Simulation summary

crystal & symmetry & case & functional & result & measured \\
\hline
Li2BaCrO4 & I-42m & spins parallel & PBEsol & lattice constant a 5.373 Å; lattice parameter c 7.046 Å; ρ 4.362 g/cm^3; mean nearest-neighbor separation 1.955 Å & - \\
Ti₆CSe₂ & C2/m & (001)-plane biaxial strain: -3.6% & r²SCAN & lattice constant a 9.844 Å; b 3.185 Å; lattice parameter c 8.211 Å; ρ 5.898 g/cm^3; mean nearest-neighbor separation 2.301 Å; shortest Ti nearest-neighbour distance 2.098 Å & - \\
ordered HfNBr₀.₅I₀.₅ & Pmm2 & - & rev-vdW-DF2 & lattice constant a 3.631 Å; b 4.103 Å; lattice parameter c 9.032 Å; ρ 7.302 g/cm^3; mean nearest-neighbor separation 2.364 Å & - \\
niobium(IV) sulfide & P6₃/mmc & - & r²SCAN+D3(BJ) & lattice constant a 3.351 Å; lattice parameter c 23.58 Å; ρ 4.548 g/cm^3; mean nearest-neighbor separation 2.472 Å; shortest S nearest-neighbour distance 2.468 Å; maximum distance from S to its first-shell neighbors 2.475 Å & NbS2 (rhombohedral, R3m): density = 4.4 g/cm³ (298 K) \\
Ge5Si2 & R3m & at 1.5 GPa & r²SCAN & lattice constant a 3.936 Å; lattice parameter c 67.45 Å; ρ 4.616 g/cm^3; mean nearest-neighbor separation 2.398 Å; shortest Ge nearest-neighbour distance 2.382 Å; maximum distance from Ge to its first-shell neighbors 2.443 Å & - \\
C₄H₅N₃O₂ & P1 & under an applied pressure of 4 GPa & HSE06+D3 & lattice constant a 3.633 Å; b 5.406 Å; lattice parameter c 5.961 Å; ρ 1.868 g/cm^3; mean nearest-neighbor separation 1.167 Å; shortest C nearest-neighbour distance 1.076 Å & C4H5N3O2 (P1): a = 3.898, b = 5.723, c = 6.267 Å (single crystal, 104.8 K, single-crystal X-ray diffraction, on the paper's own axes) \\
ordered Ga₀.₈Al₀.₂As & I-4 & (001)-plane biaxial strain: +1.5% & r²SCAN & lattice constant a 9.099 Å; lattice parameter c 5.594 Å; ρ 4.880 g/cm^3; mean nearest-neighbor separation 2.467 Å; shortest Al nearest-neighbour distance 2.467 Å; maximum distance from Al to its first-shell neighbors 2.467 Å & - \\
ScGe2SbTe5 & P3m1 & +1% biaxial strain in the (0001) plane & r²SCAN+rVV10 & lattice constant a 4.247 Å; lattice parameter c 16.96 Å; ρ 5.957 g/cm^3; mean nearest-neighbor separation 2.933 Å; shortest Sc nearest-neighbour distance 2.886 Å; maximum distance from Sc to its first-shell neighbors 3.039 Å & - \\
Na₂ZnBr₄ & Cmmm & (001)-plane biaxial strain: -1% & HSE06 & lattice constant a 8.534 Å; b 11.61 Å; lattice parameter c 3.994 Å; ρ 3.618 g/cm^3; mean nearest-neighbor separation 2.722 Å; shortest Br nearest-neighbour distance 2.607 Å & - \\
CaAg2S2 & P-3m1 & at 20 GPa & HSE06 & lattice constant a 3.955 Å; lattice parameter c 6.300 Å; ρ 6.224 g/cm^3; mean nearest-neighbor separation 2.515 Å; shortest Ca nearest-neighbour distance 2.669 Å; maximum distance from Ca to its first-shell neighbors 2.669 Å & - \\
tetrabromogermane & I-42m & under an applied pressure of 1.5 GPa & HSE06+D3 & lattice constant a 5.515 Å; lattice parameter c 10.49 Å; ρ 4.085 g/cm^3; mean nearest-neighbor separation 2.270 Å; shortest Br nearest-neighbour distance 2.270 Å; maximum distance from Br to its first-shell neighbors 2.270 Å & - \\
LaSO & Cmce & (010)-plane biaxial strain: -2.4% & r²SCAN & lattice constant a 12.94 Å; b 6.052 Å; lattice parameter c 5.797 Å; ρ 5.473 g/cm^3; mean nearest-neighbor separation 2.273 Å; shortest S nearest-neighbour distance 2.083 Å & LaSO (Cmce): a = 13.215, b = 5.943, c = 5.938 Å (diffraction, on the paper's own axes) \\
RuMo₃ & P2₁/m & under an applied pressure of 12 GPa & r²SCAN & lattice constant a 5.366 Å; b 2.709 Å; lattice parameter c 8.107 Å; ρ 10.96 g/cm^3; mean nearest-neighbor separation 2.623 Å; shortest Mo nearest-neighbour distance 2.595 Å & - \\
UPdSb₂ & P4/nmm & - & PBEsol & lattice constant a 4.304 Å; lattice parameter c 9.433 Å; ρ 11.17 g/cm^3; mean nearest-neighbor separation 2.910 Å & - \\
RhSn₄ & P3₁21 & under an applied pressure of 2 GPa & r²SCAN & lattice constant a 6.777 Å; lattice parameter c 8.596 Å; ρ 8.416 g/cm^3; mean nearest-neighbor separation 2.745 Å; shortest Rh nearest-neighbour distance 2.712 Å; maximum distance from Rh to its first-shell neighbors 2.838 Å & RhSn4 (P3121) at ambient pressure: a = 6.774, c = 8.614 Å (single crystal, single-crystal X-ray diffraction) \\
TlGaF₆ & R-3 & (0001)-plane biaxial strain: -1.5% & HSE06 & lattice constant a 5.230 Å; lattice parameter c 14.21 Å; ρ 5.745 g/cm^3; mean nearest-neighbor separation 1.931 Å; shortest Tl nearest-neighbour distance 2.164 Å; maximum distance from Tl to its first-shell neighbors 2.164 Å & - \\
C₃H₅N₃O₈ & Cmc2₁ & - & r²SCAN+D3(BJ) & lattice constant a 13.97 Å; b 9.452 Å; lattice parameter c 5.728 Å; ρ 1.853 g/cm^3; mean nearest-neighbor separation 1.179 Å; shortest C nearest-neighbour distance 1.087 Å & a = 14.046, b = 9.607, c = 5.903 Å (293 K, diffraction, on the paper's own axes) \\
BaPdS₂ & Cmcm & - & HSE06 & lattice constant a 6.823 Å; b 10.63 Å; lattice parameter c 5.700 Å; ρ 4.945 g/cm^3; mean nearest-neighbor separation 2.557 Å; shortest Ba nearest-neighbour distance 3.153 Å & - \\
Hg₂ZnSeTe₂ & P3m1 & under an applied pressure of 4 GPa & r²SCAN & lattice constant a 4.312 Å; lattice parameter c 10.78 Å; ρ 7.662 g/cm^3; mean nearest-neighbor separation 2.624 Å; shortest Hg nearest-neighbour distance 2.606 Å; maximum distance from Hg to its first-shell neighbors 2.744 Å & - \\
Ba3La6CoCu2 & P-31m & P-31m order with 67% unlike pairs & r²SCAN & lattice constant a 7.405 Å; lattice parameter c 9.856 Å; ρ 5.079 g/cm^3; mean nearest-neighbor separation 3.159 Å & - \\
FeAl₂ & Fddd & - & PBEsol & lattice constant a 4.599 Å; b 7.702 Å; lattice parameter c 8.510 Å; ρ 4.839 g/cm^3; mean nearest-neighbor separation 2.487 Å & - \\
Y₃Cu₄Ge₄ & Immm & - & r²SCAN & lattice constant a 4.187 Å; b 6.626 Å; lattice parameter c 13.88 Å; ρ 6.998 g/cm^3; mean nearest-neighbor separation 2.616 Å & - \\
Tl₂WBr₆ & Fm-3m & - & r²SCAN & lattice constant a 10.34 Å; ρ 6.442 g/cm^3; mean nearest-neighbor separation 2.769 Å; shortest W nearest-neighbour distance 2.516 Å; maximum distance from W to its first-shell neighbors 2.516 Å & - \\
MoPd₂Ag & P4/mmm & under an applied pressure of 16 GPa & PBEsol & lattice constant a 3.939 Å; lattice parameter c 3.702 Å; ρ 12.04 g/cm^3; mean nearest-neighbor separation 2.703 Å; mean distance d_avg of the 12 nearest atoms from the Mo site 2.730 Å & - \\
post-aragonite calcium carbonate & - & under an applied pressure of 8 GPa & r²SCAN & lattice constant a 4.893 Å; b 4.663 Å; lattice parameter c 4.237 Å; ρ 3.438 g/cm^3; mean nearest-neighbor separation 1.507 Å; shortest C nearest-neighbour distance 1.278 Å & CaCO3 (calcite, R-3c) at ambient pressure: density = 2.71 g/cm³ (298 K) \\
Zr₂HfPdSi₄ & Pm & ε_[100] = +3.6%, uniaxial & r²SCAN & lattice constant a 5.341 Å; b 3.725 Å; lattice parameter c 6.921 Å; ρ 7.005 g/cm^3; mean nearest-neighbor separation 2.569 Å; shortest Zr nearest-neighbour distance 2.711 Å & - \\
carbon dioxide & Cmce & under an applied pressure of 0.5 GPa & r²SCAN+rVV10 & lattice constant a 5.202 Å; ρ 1.878 g/cm^3; mean nearest-neighbor separation 1.160 Å; shortest C nearest-neighbour distance 1.160 Å; maximum distance from C to its first-shell neighbors 1.160 Å & CO2 (solid, Pa-3) at ambient pressure: density = 1.56 g/cm³ (solid) \\
Ti₂CN & P-3m1 & P-3m1 configuration, 33% heteroatomic pairs & r²SCAN & lattice constant a 2.992 Å; lattice parameter c 15.33 Å; ρ 5.102 g/cm^3; mean nearest-neighbor separation 2.122 Å & - \\
SrCu₂GeSb₂ & P-3m1 & (0001)-plane biaxial strain: +1% & r²SCAN & lattice constant a 4.570 Å; lattice parameter c 7.584 Å; ρ 6.426 g/cm^3; mean nearest-neighbor separation 2.841 Å; shortest Sr nearest-neighbour distance 3.347 Å; maximum distance from Sr to its first-shell neighbors 3.792 Å & - \\
Ga₇N₃As₃Sb & Imm2 & ε_[100] = +1%, uniaxial & r²SCAN & lattice constant a 3.704 Å; b 3.722 Å; lattice parameter c 36.68 Å; ρ 5.758 g/cm^3; mean nearest-neighbor separation 2.221 Å; shortest As nearest-neighbour distance 2.383 Å & - \\
Pt₃Ni₃Cd₂ & Pmmm & - & r²SCAN & lattice constant a 3.842 Å; b 3.941 Å; lattice parameter c 7.667 Å; ρ 14.10 g/cm^3; mean nearest-neighbor separation 2.698 Å & - \\
Li₂GdZn₉ & C2/m & - & PBE+U & lattice constant a 12.57 Å; b 10.54 Å; lattice parameter c 6.826 Å; conventional unit cell angle β 122.3 ° & - \\